Q: What does PET-OMAD-S (machine-learned potential) give for ScAlO₃ [R32, no. 155] (biaxially strained by -0.75% in the (101̄0) plane)?
A: The volume is 10.0 Å³/atom.
In experiments on unstrained ScAlO3 (Pnma), the volume is 9.30 Å³/atom (293 K, diffraction).

Task: estimate the PBE+U result for Li6VCr2F18 [P-3m1].
Answer: volume 10.9 Å³/atom

Task: estimate the CHGNet 0.3.0 (machine-learned potential) result for HfSnTe₄ [I4̄, no. 82] (biaxially strained by +2.4% in the (001) plane).
Answer: volume 42.0 Å³/atom

Q: What does GGA-PBE give for MnAlO₃ [P1̄, no. 2] (biaxially strained by -1.2% in the (001) plane)?
A: The volume is 9.5 Å³/atom.